Calculated properties

RuCo7 [P-6m2] was studied in HSE06 (remark: doubtful: the run may have ended in a false, metastable or unconverged electronic or spin state), where its DOS within ~0.2 eV of E_F equals 0.284 states/eV per atom, its degree of spin polarisation around E_F equals -23.77 % and its highest spin moment of any atom equals 2.184 μ_B.
Within BEEF-vdW, tetragonal C2GeMn6Si [I-42m] (biaxially strained by +3% in the (001) plane) is found to have a DOS within ~0.2 eV of E_F of 0.685 states/eV per atom, a degree of spin polarisation around E_F of -11.80 % and a highest spin moment of any atom of 2.786 μ_B.
Within PBEsol, monoclinic AgCuMgZn6 [Cm] is found to have a DOS within ~0.2 eV of E_F of 0.260 states/eV per atom.
tetragonal MnPd4W [P4/mmm] was studied in PBEsol+SOC (remark: not the ground state), where its DOS within ~0.2 eV of E_F equals 0.573 states/eV per atom, its highest spin moment of any atom equals 3.789 μ_B and its largest orbital moment magnitude on any atom equals 0.017 μ_B.
Within vdW-DF2, Cu3AuSn6 [R-3m] is found to have a DOS within ~0.2 eV of E_F of 0.434 states/eV per atom.
TiW3CN3 [P3m1] was studied in LDA, where its DOS within ~0.2 eV of E_F equals 0.443 states/eV per atom.
La2Cr2CSi2 [I4/mmm] (at 6 GPa) was studied in r2SCAN, where its DOS within ~0.2 eV of E_F equals 0.761 states/eV per atom.
monoclinic AgGaY [C2/m] was studied in r2SCAN+rVV10, where its DOS within ~0.2 eV of E_F equals 0.437 states/eV per atom.
orthorhombic iron vanadate (FeVO4) [Cmmm] was studied in BLYP (remark: doubtful), where its DOS within ~0.2 eV of E_F equals 0.737 states/eV per atom, its degree of spin polarisation around E_F equals -68.39 % and its highest spin moment of any atom equals 1.459 μ_B. Measurements on FeVO4 (P-1) find an ordered moment of 4.51 μB (for Fe, the largest of three sites, along the ellipse's major axis, at 2 K, by neutron diffraction).
Within r2SCAN, cubic AlNbNiTa [F-43m] is found to have a DOS within ~0.2 eV of E_F of 1.435 states/eV per atom, a ⟨v_F⟩ of 2.132 10⁵ m/s, a G_VRH of 22.63 GPa, a Hill-averaged Young's modulus of 64.91 GPa, an elastic stiffness c11 of 194.1 GPa and an elastic stiffness c12 of 148.6 GPa.
rhombohedral zinc arsenide (Zn3As2) [R-3c] was studied in vdW-DF2, where its DOS within ~0.2 eV of E_F equals 0.059 states/eV per atom.
Within PBEsol, TiNbMn2 [P4/mmm] is found to have a DOS within ~0.2 eV of E_F of 0.763 states/eV per atom, a degree of spin polarisation around E_F of -8.87 % and a highest spin moment of any atom of 0.280 μ_B.
Within AM05, tetragonal CoFeGe2Y [I-4m2] is found to have a DOS within ~0.2 eV of E_F of 0.544 states/eV per atom.
Within OFR2, tetragonal IrSi2TiY2 [P-4m2] is found to have a DOS within ~0.2 eV of E_F of 0.672 states/eV per atom, a degree of spin polarisation around E_F of 6.45 % and a highest spin moment of any atom of 0.288 μ_B.
Within optB88-vdW, Al5Sn3 [P4/mmm] is found to have a DOS within ~0.2 eV of E_F of 0.482 states/eV per atom.
Au5CoNi2 [I4/mmm] was studied in SOGGA, where its DOS within ~0.2 eV of E_F equals 1.131 states/eV per atom, its degree of spin polarisation around E_F equals -70.15 % and its highest spin moment of any atom equals 1.797 μ_B.
hexagonal Ge2InLa6 [P-62m] (cell parameters taken from La6InSn2) was studied in HSE06, where its DOS within ~0.2 eV of E_F equals 0.840 states/eV per atom.
Within r2SCAN, monoclinic Al3Ir7 [C2/m] (biaxially strained by +2% in the (010) plane) is found to have a DOS within ~0.2 eV of E_F of 0.567 states/eV per atom and a total energy per atom referenced to zero strain of 13.97 meV per atom.
Within MS-PBEl, tetragonal Cu8Mo [I4/mmm] is found to have a DOS within ~0.2 eV of E_F of 0.474 states/eV per atom.
Within MGGAC, tetragonal Al2Co4MoTa [P4/mmm] is found to have a DOS within ~0.2 eV of E_F of 0.288 states/eV per atom, a degree of spin polarisation around E_F of 94.84 % and a highest spin moment of any atom of 1.304 μ_B.
tetragonal Ag2CoSiTe4 [I-42m] (biaxially strained by +2.4% in the (001) plane) was studied in PBEsol, where its DOS within ~0.2 eV of E_F equals 0.711 states/eV per atom, its degree of spin polarisation around E_F equals -25.45 %, its highest spin moment of any atom equals 1.466 μ_B, its total energy per atom referenced to zero strain equals 4.003 meV per atom and its average in-plane stress (σ_xx + σ_yy)/2 (tensile > 0) equals 0.959 GPa.
Within optB86b-vdW, TiIrRhIn [I-4m2] is found to have a DOS within ~0.2 eV of E_F of 0.312 states/eV per atom and a ⟨v_F⟩ of 6.021 10⁵ m/s.
Within PBEsol, hcp Cu [P63/mmc] is found to have a DOS within ~0.2 eV of E_F of 0.324 states/eV per atom, a ⟨v_F⟩ of 9.606 10⁵ m/s, a G_VRH of 57.70 GPa, a Hill-averaged Young's modulus of 155.0 GPa, a structural energy difference ΔE relative to the fcc phase of 8.13 meV per atom and an isotropic Poisson ratio (VRH) of 0.343. Measurements on Cu (Fm-3m) find a Poisson's ratio of 0.35 (298 K). Measurements on Cu (fcc, Fm-3m) find a shear modulus of 48 GPa. Measurements on Cu (phase not stated) find a Young's modulus of 117 GPa (73 K).
Within LAK, tetragonal Al5Co4Mo [P4/mmm] is found to have a DOS within ~0.2 eV of E_F of 0.469 states/eV per atom.
Within HSE12, LuCo2Ga2 [I4/mmm] is found to have a DOS within ~0.2 eV of E_F of 0.337 states/eV per atom.
Within rev-vdW-DF2, trigonal S2Se4SnTa2 [P3m1] is found to have a DOS within ~0.2 eV of E_F of 0.561 states/eV per atom.
Within r2SCAN+rVV10, LaNiAl [C2/m] (+2.25% shear strain between [010] and [100]) is found to have a DOS within ~0.2 eV of E_F of 0.446 states/eV per atom, a total energy per atom referenced to zero strain of 1.823 meV per atom and a shearing stress of 1.258 GPa.
Within HSE06, Pt3Si [C2/m] (-2% biaxial strain in the (100) plane) is found to have a DOS within ~0.2 eV of E_F of 0.134 states/eV per atom, a total energy per atom referenced to zero strain of 12.90 meV per atom and an average in-plane stress (σ_xx + σ_yy)/2 (tensile > 0) of -6.968 GPa.
Nb2MnIn [P4/mmm] (-0.5% biaxial strain in the (001) plane) was studied in PBEsol, where its DOS within ~0.2 eV of E_F equals 0.747 states/eV per atom, its ⟨v_F⟩ equals 3.451 10⁵ m/s, its total energy per atom referenced to zero strain equals 0.988 meV per atom and its average in-plane stress (σ_xx + σ_yy)/2 (tensile > 0) equals -1.749 GPa.
trigonal SeSiZn [P3m1] (pressurized to 1 GPa) was studied in HSE06, where its DOS within ~0.2 eV of E_F equals 0.249 states/eV per atom and its ⟨v_F⟩ equals 10.06 10⁵ m/s.
cubic AlNiPtTi [F-43m] was studied in r2SCAN+rVV10, where its DOS within ~0.2 eV of E_F equals 0.779 states/eV per atom and its ⟨v_F⟩ equals 3.115 10⁵ m/s.
ScHfAu4Si2 [Amm2] (-0.8% biaxial strain in the (001) plane) was studied in r2SCAN, where its DOS within ~0.2 eV of E_F equals 0.253 states/eV per atom, its total energy per atom referenced to zero strain equals 1.771 meV per atom and its average in-plane stress (σ_xx + σ_yy)/2 (tensile > 0) equals -2.079 GPa.